Crystal & Space group & System & Theory & Remark & Result & lab value \\
\hline
MoIrRuNb & #47 & - & r²SCAN & - & volume per atom 15.2 A^3/atom & - \\
L12 ZrAl3 & Pm-3m & - & HSE06 & - & E_f -0.52 eV per atom & ZrAl3 (I4/mmm): formation enthalpy = -206 kJ/mol (at 298 K, by solution calorimetry) \\
Te2Se & #160 & - & HSE06+D3(BJ) & - & calculated lowest direct band-gap energy E_dir 0.957 eV & - \\
RhLaH6 & #166 & - & revM06 & - & calculated band gap E_g 4.42 eV & - \\
Ga2SbBi & #122 & constrained to the Al2SbBi lattice & r²SCAN & without LO-TO splitting & highest-frequency Γ mode without LO–TO splitting 208 cm-1 & - \\
zinc monosulfide & #180 & - & rev-vdW-DF2 & doubtful: the pseudopotential, basis or grid may have caused an error & highest Gamma-point phonon wavenumber of the calculated cell 325.0 cm-1 & - \\
ordered Mg0.2Zn0.8S0.6Te0.4 & #44 & under uniaxial strain of -1% in the [100] direction & r²SCAN & - & volume per atom 23.6 A^3/atom & - \\
Cd5ZnMgTe7 & #8 & under 1 GPa & HSE06 & - & lattice constant a 32.53 Å; unit-cell edge length b 4.552 Å; unit cell dimension c 6.432 Å; volumetric mass density 5.496 g/cm³; ⟨d_NN⟩ 2.756 Å; minimum distance from Cd to its nearest neighbors 2.810 Å & - \\
Zn2CdTe3 & #156 & under 1.5 GPa & Stillinger-Weber (force field) & without LO-TO splitting & highest-frequency Γ mode without LO–TO splitting 278 cm-1 & - \\
InGa3P3Sb & P3m1 & -0.8% biaxial strain in the (11-20) plane & PET-OMat-S (machine-learned potential) & - & lowest zone-center optical phonon frequency (negative if imaginary) 35.19 cm-1 & - \\
ordered VI0.25Br1.75 & #156 & - & BEEF-vdW & not the ground state & maximum atom-resolved spin moment 2.709 Bohr magnetons; alloy formation enthalpy from the P-3m1 parent compounds VI2 and VBr2 5.355 meV atom⁻¹ & - \\
SnLu4N2S & #187 & - & vdW-DF2 & - & E_f -1.46 eV per atom & - \\
ZnBa2H6 & #164 & - & r²SCAN & - & m_h* (harmonic average over directions) 0.579 m0 & - \\
ordered K0.5Na0.5NbO3 & #6 & - & r²SCAN & - & volume per atom 12.7 A^3/atom & - \\
Sr3Zn3BiAs2H3 & R3 & - & r²SCAN & - & m_h* (harmonic average over directions) 0.807 m0; highest Gamma-point phonon wavenumber of the calculated cell 1263 cm-1; alloy formation enthalpy from the P3m1 parent compounds SrZnBiH and SrZnAsH 10.07 meV atom⁻¹ & - \\
TiCu2Al & Fm-3m & - & RPA@r2SCAN & - & E_f -0.30 eV per atom & - \\
Mg2CaNP & #123 & - & SCAN+rVV10 & - & volume per atom 16.4 A^3/atom & - \\
Mo4TiNb & #156 & - & r²SCAN & - & intrinsic resistivity at 300 K 10.0 μΩ cm & - \\
AgKF2 & #194 & - & PBEsol & - & single-crystal elastic constant C13 40.93 GPa; single-crystal elastic constant C33 83.71 GPa; single-crystal elastic constant C44 0.98 GPa; Poisson's ratio (Hill) 0.451 & - \\
NbGa3 & I4/mmm & - & r2SCAN+rVV10 & - & calculated band gap E_g 0.00 eV & - \\
InPS2Se2 & #1 & - & PBEsol & doubtful & m_h* (harmonic average over directions) 0.726 m0 & - \\
ordered MgSn0.5Si0.5P2 & #82 & - & GLLB-SC & - & m_h* (harmonic average over directions) 0.587 m0 & - \\
B2PAs & #115 & under 8 GPa & LDA & - & lowest zone-center optical phonon frequency (negative if imaginary) 248.5 cm-1 & - \\
ordered Sn0.5Ge0.5 & #156 & ε_biax = +1.5% in the (11-20) plane & r²SCAN & - & lattice constant a 4.362 Å; unit cell dimension c 14.47 Å; volumetric mass density 5.393 g/cm³; ⟨d_NN⟩ 2.624 Å; minimum distance from Ge to its nearest neighbors 2.502 Å; distance from germanium to the furthest atom in its first coordination sphere 2.696 Å & - \\